DFT results

(110) Cl3 Cs1 Li2 surface (Cmcm, No. 63), 21.9 Å thin film | GGA-PBEsol | computed band gap 5.33 eV
Si2TeS3 (C2) | mBJ | effective mass of electrons 0.63 m0
Mo2 S2 Se1 Te1, iron atom occupying a molybdenum lattice site (Fe_Mo) (next to 3 S, 2 Se and 1 Te) in a sheet, dopant: Fe, 8.33% | GGA-PBEsol | M_tot per cell 2 μ_B | largest single-site spin moment (m_max) 1.150 μ_B
SnSSe (P3m1), sheet, 2 layers | revPBE+D3(BJ) | cleavage energy E_cl 0.63 J/m^2
NaCl-type zinc telluride | GGA-PBEsol (remark: doubtful) | D(E) averaged from about 0.4 eV below to about 0.4 eV above E_F 0.429 states/eV per atom
ordered Sb2S1.5Te1.5 (Cm, No. 8), two-dimensional structure, 1-layer | PBE+D3(BJ) | mean nearest-neighbour distance 2.825 Å | thickness between the outermost atoms 7.004 Å | a 4.059 Å | cell parameter along the b axis 7.023 Å
(001) NaCl-type lithium hydride surface, 10.1 Å thin film | RPBE | E_vac − E_CBM 1.58 eV
Mo1 N2 Nb1 (P-6m2, No. 187) | GGA-PBEsol | volume 10.1 Å³ per atom
3C-SiC (F-43m), (110) surface, 15.4 Å film, hydrogen-capped | HSE06+D3(BJ) | computed E_g^dir 2.628 eV [observed: bulk SiC (cubic, F-43m): smallest direct gap 6.0 eV (300 K)]
MgCd4ZnSe5S (Pm) | BLYP | hole effective mass m_h* harmonically averaged over directions 0.290 m0
AlInSbBi (Pmm2) | PBE+D3(BJ) | density 7.300 g/cm3 | mean nearest-neighbour distance 2.934 Å | average distance from In to its 12 nearest neighbors 3.384 Å | average distance from Al to its 12 nearest neighbors 3.384 Å
Heusler Co2MnGa (Fm-3m, No. 225) | DFT-LDA | D(E) averaged from about 0.4 eV below to about 0.4 eV above E_F 0.742 states/eV per atom | spin polarisation of the electronic states near the Fermi level 61.01 % | largest single-site spin moment (m_max) 2.540 μ_B [observed: ordered moment 3 μB (L21, for Mn)]
ordered Hf0.25Ti0.75 (Imm2, No. 44) | GGA-PBEsol (remark: doubtful: it includes the strain energy of another functional's geometry) | mixing energy relative to Hf and Ti in the P63/mmc structure 32.72 meV per atom
C3 Hf4 N1 (Pm-3m, No. 221), neutral hafnium monovacancy (V_Hf) (next to 6 C), relative to the pure elements, supercell of 32 atoms | MACE-MPA-0 (machine-learned potential) | formation enthalpy 7.64 eV
(11-20) rhombohedral cesium germanium chloride surface, 7.7 Å thin film | HSE06@PBE | computed band gap 4.12 eV
C1 Ge2 Si9 (P3m1, No. 156), indium atom occupying a germanium lattice site (In_Ge) (next to 3 C and 1 Si), 1/6 substitution | GGA-PBEsol (remark: doubtful: the average over energy may be far from the value at the Fermi level itself, and can even change the other way) | D(E) averaged from about 0.4 eV below to about 0.4 eV above E_F 0.084 states/eV per atom
ordered Hf0.5Zr0.5Se2 (C2/m, No. 12), two-dimensional structure, 2L | PBE0@PBE (remark: doubtful: the step to a band edge, which was taken from another method's bands, may not hold here) | computed E_g^dir 1.781 eV
Bi1 Na1 Y1 (I4/mmm, No. 139) | GGA-PBE | D(E) averaged from about 0.4 eV below to about 0.4 eV above E_F 0.473 states/eV per atom
Mo1 Se1 Te1 (R3m, No. 160), two-dimensional structure, 3L | PBE+D3(BJ) | cleavage energy E_cl 0.68 J/m^2
(110) chalcopyrite copper indium sulfide surface (I-42d, No. 122), 7.9 Å thin film | HSE | computed band gap 1.67 eV [observed: bulk CuInS2 (chalcopyrite, I-42d): band gap 1.53 eV (single crystal, 300 K, spectroscopic ellipsometry)]
MgGeO3 (C2/m), (001) surface, 11.9 Å film | GGA-PBE | E_vac − E_CBM 4.58 eV
Nb1 Si4 Ti1 (C2, No. 5), hafnium atom occupying a titanium lattice site (Hf_Ti), 1/5 substitution | GGA-PBE | D(E) averaged from about 0.4 eV below to about 0.4 eV above E_F 0.397 states/eV per atom
B2 FeRh (Pm-3m), (110) surface, 8.4 Å film | GGA-PBEsol | mean nearest-neighbour distance 2.527 Å | slab thickness between the outermost nuclei 6.383 Å | shortest nearest-neighbor distance 2.485 Å
Hf1 Ta1 Te4, scandium atom occupying a hafnium lattice site (Sc_Hf) in a sheet, dopant: Sc, 25% | GGA-PBE | thickness between the outermost atoms 3.637 Å | average nearest-neighbor distance at the 6-coordinate dopant site 2.881 Å | per-atom area change ΔA/A_0 0.302 %
Bi3 La4 Pt4 Sb1 (P-43m, No. 215) | r²SCAN | ΔE_f -1.20 eV atom⁻¹
HfTaSi (Ima2), (010) surface, 12.6 Å film | SevenNet-l3i5 (machine-learned potential) | surface energy 2.36 J/m^2
(11-20) B1 Ga1 N1 Sb1 surface (R3m, No. 160), 7.0 Å thin film | DFT-LDA (remark: doubtful: it includes the strain energy of another functional's geometry) | surface energy 0.62 J/m^2
hafnium oxide (P42/nmc, No. 137), niobium atom occupying a hafnium lattice site (Nb_Hf), doped at 1 in 8, biaxially strained by -2% in the (001) plane | HSE03 | computed largest gap near E_F 3.196 eV | computed energy gap between occupied and unoccupied states 1.252 eV | M_tot per cell 1 μ_B | largest single-site spin moment (m_max) 0.787 μ_B [observed: HfO2 (phase not stated): band gap 5.6 eV (approximate, gate dielectric)]
ordered PbS0.75Se0.25 (R-3m, No. 166) | GGA-PBE | a 4.285 Å | cell length c 41.99 Å | density 7.491 g/cm3 | mean nearest-neighbour distance 3.020 Å | shortest nearest-neighbor distance 3.009 Å
As1 Ga1 In3 P3 (Pmm2, No. 25), cadmium atom occupying an indium lattice site (Cd_In) (next to 1 As and 3 P), dopant: Cd, 8.33% | GGA-PBEsol | a 4.091 Å | cell parameter along the b axis 8.217 Å | cell length c 5.833 Å | average nearest-neighbor distance at the 4-coordinate dopant site 2.540 Å | change in average atomic volume -0.350 %
(100) Ge1 Pd1 Pt1 Si1 surface (Pmn21, No. 31), 7.2 Å thin film | r²SCAN | D(E) averaged from about 0.2 eV below to about 0.2 eV above E_F 0.371 states/eV per atom
L12 LaSn3 (Pm-3m), (111) surface, 10.9 Å film | GGA-PBEsol | mean nearest-neighbour distance 3.206 Å | slab thickness between the outermost nuclei 8.191 Å | shortest nearest-neighbor distance 3.163 Å